DFT results

1. monoclinic LaBrClI (Pm), (1+1) SL: MACE-MPA-0 (machine-learned potential) shear modulus (VRH average) 12.66 GPa, Hill Young's modulus E_H 32.01 GPa, Γ-point frequency of the computational cell's topmost phonon branch 192.0 1/cm, isotropic Poisson ratio (VRH) 0.264, longitudinal acoustic velocity (polycrystalline average) 2.874 km s⁻¹, aggregate shear-wave velocity V_S 1.628 km s⁻¹
2. orthorhombic SrMg₂Cu (Cmcm): PET-MAD-S 1.6 (machine-learned potential) shear modulus (VRH average) 18.19 GPa, Hill Young's modulus E_H 45.94 GPa, Γ-point frequency of the computational cell's topmost phonon branch 238.7 1/cm, isotropic Poisson ratio (VRH) 0.263, longitudinal acoustic velocity (polycrystalline average) 4.156 km s⁻¹, aggregate shear-wave velocity V_S 2.357 km s⁻¹
3. tetragonal CaRu₂SiGe (I4mm): SevenNet-l3i5 (machine-learned potential) shear modulus (VRH average) 45.06 GPa, Hill Young's modulus E_H 119.8 GPa, elastic modulus C11 196.2 GPa, elastic modulus C12 84.32 GPa, elastic modulus C13 82.61 GPa, elastic modulus C33 161.6 GPa
4. rock-salt PbSe: r2SCAN shear modulus (VRH average) 29.53 GPa, Hill Young's modulus E_H 74.39 GPa, elastic modulus C11 128.1 GPa, elastic modulus C12 13.29 GPa, elastic modulus C44 18.29 GPa, isotropic Poisson ratio (VRH) 0.260; vs lab value: shear modulus = 25.9 GPa (clausthalite), Young's modulus = 66.9 GPa (clausthalite), C11 = 123.7 GPa (rock salt, 298 K), C12 = 19 GPa (cubic), C44 = 15.9 GPa (300 K), Poisson's ratio = 0.27 (polycrystal, PECS sintered)
5. YNi4In (F-43m): PET-OMat-S (machine-learned potential) shear modulus (VRH average) 56.18 GPa, Hill Young's modulus E_H 147.4 GPa, elastic modulus C11 186.6 GPa, elastic modulus C12 102.0 GPa, elastic modulus C44 67.94 GPa, isotropic Poisson ratio (VRH) 0.311
6. BaCa2Zn2Cd2 (R-3m): PET-MAD-S 1.6 (machine-learned potential) shear modulus (VRH average) 11.76 GPa, Hill Young's modulus E_H 31.06 GPa, elastic modulus C11 52.81 GPa, elastic modulus C12 26.98 GPa, elastic modulus C13 22.08 GPa, elastic modulus C33 28.69 GPa
7. B2 NiMn: PET-OMat-S (machine-learned potential) shear modulus (VRH average) 49.28 GPa, Hill Young's modulus E_H 134.2 GPa, isotropic Poisson ratio (VRH) 0.362
8. monoclinic BaSrCu₆Si₂ (P2₁/m), (2+2) SL: SevenNet-0 (machine-learned potential) shear modulus (VRH average) 24.37 GPa, Hill Young's modulus E_H 64.72 GPa, isotropic Poisson ratio (VRH) 0.328, longitudinal acoustic velocity (polycrystalline average) 4.003 km s⁻¹, aggregate shear-wave velocity V_S 2.026 km s⁻¹, Debye characteristic temperature from elastic data 255.5 K
9. monoclinic BaPbZn₂Sb₂F₂ (P2₁/m), (2+2) SL: PET-MAD-S 1.6 (machine-learned potential) shear modulus (VRH average) 17.54 GPa, Hill Young's modulus E_H 44.16 GPa, isotropic Poisson ratio (VRH) 0.259, longitudinal acoustic velocity (polycrystalline average) 2.836 km s⁻¹, aggregate shear-wave velocity V_S 1.618 km s⁻¹, Debye characteristic temperature from elastic data 187.0 K
10. Rh3Sn (Pm-3m): PET-OMAD-S (machine-learned potential) shear modulus (VRH average) 91.37 GPa, Hill Young's modulus E_H 240.7 GPa, elastic modulus C11 295.4 GPa, elastic modulus C12 181.9 GPa, elastic modulus C44 125.7 GPa, isotropic Poisson ratio (VRH) 0.317
11. orthorhombic Mo₂RhCo (Pmmn): SevenNet-0 (machine-learned potential) shear modulus (VRH average) 28.05 GPa, Hill Young's modulus E_H 81.31 GPa, Γ-point frequency of the computational cell's topmost phonon branch 223.9 1/cm, isotropic Poisson ratio (VRH) 0.449, longitudinal acoustic velocity (polycrystalline average) 5.381 km s⁻¹, aggregate shear-wave velocity V_S 1.635 km s⁻¹
12. tetragonal Hg₂SeS (P-4m2), (1+1) SL: LDA shear modulus (VRH average) 14.86 GPa, Hill Young's modulus E_H 41.27 GPa, isotropic Poisson ratio (VRH) 0.389, longitudinal acoustic velocity (polycrystalline average) 3.180 km s⁻¹, aggregate shear-wave velocity V_S 1.356 km s⁻¹, Debye characteristic temperature from elastic data 153.4 K
13. K6OS2 (P-3m1): MACE-MPA-0 (machine-learned potential) shear modulus (VRH average) 12.70 GPa, Hill Young's modulus E_H 31.85 GPa, elastic modulus C11 37.43 GPa, elastic modulus C12 10.50 GPa, elastic modulus C13 15.58 GPa, elastic modulus C33 36.42 GPa
14. hexagonal Cu₃Ir (P6₃/mmc): PET-OMAD-S (machine-learned potential) shear modulus (VRH average) 41.53 GPa, Hill Young's modulus E_H 117.0 GPa, elastic modulus C11 287.3 GPa, elastic modulus C12 232.4 GPa, elastic modulus C13 128.3 GPa, elastic modulus C33 361.4 GPa
15. trigonal Rh₂AlGa (P-3m1), (3+3) SL: PET-MAD-S 1.6 (machine-learned potential) shear modulus (VRH average) 85.94 GPa, Hill Young's modulus E_H 222.6 GPa, isotropic Poisson ratio (VRH) 0.295, longitudinal acoustic velocity (polycrystalline average) 5.604 km s⁻¹, aggregate shear-wave velocity V_S 3.022 km s⁻¹, Debye characteristic temperature from elastic data 423.4 K
16. rhombohedral Mg₄PdPtCu₆ (R-3m), (1+1) SL: MACE-MPA-0 (machine-learned potential) shear modulus (VRH average) 44.81 GPa, Hill Young's modulus E_H 116.9 GPa, elastic modulus C11 161.3 GPa, elastic modulus C12 66.72 GPa, elastic modulus C13 64.88 GPa, elastic modulus C33 182.2 GPa
17. tetragonal Ni₂AgPb (I4/mmm): MACE-MPA-0 (machine-learned potential) shear modulus (VRH average) 21.60 GPa, Hill Young's modulus E_H 60.62 GPa, Γ-point frequency of the computational cell's topmost phonon branch 163.4 1/cm, isotropic Poisson ratio (VRH) 0.404
18. rhombohedral CaHfSb₂ (R-3m): PET-OMat-S (machine-learned potential) shear modulus (VRH average) 27.80 GPa, Hill Young's modulus E_H 71.77 GPa, elastic modulus C11 91.64 GPa, elastic modulus C12 33.53 GPa, elastic modulus C13 46.14 GPa, elastic modulus C33 80.02 GPa
19. orthorhombic Co₂Cu₃Pd₃ (Pmmn), (2+2) SL: EAM (force field) shear modulus (VRH average) 46.01 GPa, Hill Young's modulus E_H 125.3 GPa, isotropic Poisson ratio (VRH) 0.361, longitudinal acoustic velocity (polycrystalline average) 4.591 km s⁻¹, aggregate shear-wave velocity V_S 2.138 km s⁻¹, Debye characteristic temperature from elastic data 305.3 K
20. cubic Cr₃Sn (Pm-3n): SevenNet-0 (machine-learned potential) shear modulus (VRH average) 42.66 GPa, Hill Young's modulus E_H 120.3 GPa, elastic modulus C11 297.1 GPa, elastic modulus C12 186.7 GPa, elastic modulus C44 35.88 GPa, Γ-point frequency of the computational cell's topmost phonon branch 289.1 1/cm
21. orthorhombic Ni₂MnFe (Pmma), (2+2) SL: MEAM (force field) (remark: not the ground state) shear modulus (VRH average) 66.39 GPa, Hill Young's modulus E_H 176.1 GPa, isotropic Poisson ratio (VRH) 0.326, longitudinal acoustic velocity (polycrystalline average) 5.615 km s⁻¹, aggregate shear-wave velocity V_S 2.851 km s⁻¹, Debye characteristic temperature from elastic data 420.3 K
22. orthorhombic Ta₅Nb₅Mn₂ (Pmmm), (1+1) SL: SevenNet-l3i5 (machine-learned potential) shear modulus (VRH average) 28.95 GPa, Hill Young's modulus E_H 82.68 GPa, isotropic Poisson ratio (VRH) 0.428, longitudinal acoustic velocity (polycrystalline average) 4.393 km s⁻¹, aggregate shear-wave velocity V_S 1.560 km s⁻¹, Debye characteristic temperature from elastic data 204.4 K
23. orthorhombic Mn₂Pd₄SiGe (Amm2), (1+1) SL: MACE-MPA-0 (machine-learned potential) shear modulus (VRH average) 43.55 GPa, Hill Young's modulus E_H 117.0 GPa, Γ-point frequency of the computational cell's topmost phonon branch 339.2 1/cm, isotropic Poisson ratio (VRH) 0.343, longitudinal acoustic velocity (polycrystalline average) 4.551 km s⁻¹, aggregate shear-wave velocity V_S 2.223 km s⁻¹
24. SrNi2GaSi (P4/nmm): SevenNet-0 (machine-learned potential) shear modulus (VRH average) 24.25 GPa, Hill Young's modulus E_H 66.29 GPa, elastic modulus C11 123.9 GPa, elastic modulus C12 56.45 GPa, elastic modulus C13 70.38 GPa, elastic modulus C33 103.2 GPa
25. L10 TaIr: PET-OMat-S (machine-learned potential) shear modulus (VRH average) 99.83 GPa, Hill Young's modulus E_H 265.6 GPa, elastic modulus C11 408.1 GPa, elastic modulus C12 171.7 GPa, elastic modulus C13 187.6 GPa, elastic modulus C33 441.2 GPa
26. trigonal CdHgTe₂ (P3m1), (3+3) SL: r2SCAN shear modulus (VRH average) 13.43 GPa, Hill Young's modulus E_H 36.22 GPa, isotropic Poisson ratio (VRH) 0.349, longitudinal acoustic velocity (polycrystalline average) 2.949 km s⁻¹, aggregate shear-wave velocity V_S 1.421 km s⁻¹, Debye characteristic temperature from elastic data 144.7 K
27. cubic HoOH (F-43m): SOGGA11 (remark: doubtful: the cell isn't fully relaxed) shear modulus (VRH average) 70.85 GPa, Hill Young's modulus E_H 159.5 GPa, elastic modulus C11 182.7 GPa, elastic modulus C12 15.12 GPa, elastic modulus C44 63.33 GPa, max. atomic spin moment m_s 3.798 μ_B
28. orthorhombic PtAuAl (Cmmm), (1+1) SL: PBEsol (remark: doubtful: it relaxed to a cell whose proportions differ from the given one's by over 8%) shear modulus (VRH average) 38.38 GPa, Hill Young's modulus E_H 107.5 GPa, isotropic Poisson ratio (VRH) 0.401, longitudinal acoustic velocity (polycrystalline average) 3.924 km s⁻¹, aggregate shear-wave velocity V_S 1.597 km s⁻¹, Debye characteristic temperature from elastic data 216.3 K
29. CsRbZn2P2 (P-3m1): PET-OMat-S (machine-learned potential) shear modulus (VRH average) 21.10 GPa, Hill Young's modulus E_H 52.28 GPa, elastic modulus C11 93.01 GPa, elastic modulus C12 27.00 GPa, elastic modulus C13 7.96 GPa, elastic modulus C33 49.46 GPa
30. monoclinic CaCuAuSn₂ (P2/c), (2+2) SL: PET-MAD-S 1.6 (machine-learned potential) shear modulus (VRH average) 21.20 GPa, Hill Young's modulus E_H 57.53 GPa, isotropic Poisson ratio (VRH) 0.357, longitudinal acoustic velocity (polycrystalline average) 3.489 km s⁻¹, aggregate shear-wave velocity V_S 1.646 km s⁻¹, Debye characteristic temperature from elastic data 194.4 K
31. Hf4V (C2/m): MACE-MPA-0 (machine-learned potential) shear modulus (VRH average) 36.03 GPa, Hill Young's modulus E_H 96.78 GPa, Γ-point frequency of the computational cell's topmost phonon branch 139.9 1/cm, isotropic Poisson ratio (VRH) 0.343, longitudinal acoustic velocity (polycrystalline average) 3.499 km s⁻¹, aggregate shear-wave velocity V_S 1.710 km s⁻¹
32. monoclinic LiSePS (Pm): LDA shear modulus (VRH average) 27.89 GPa, Hill Young's modulus E_H 68.48 GPa, Γ-point frequency of the computational cell's topmost phonon branch 509.8 1/cm, isotropic Poisson ratio (VRH) 0.228, longitudinal acoustic velocity (polycrystalline average) 4.773 km s⁻¹, aggregate shear-wave velocity V_S 2.835 km s⁻¹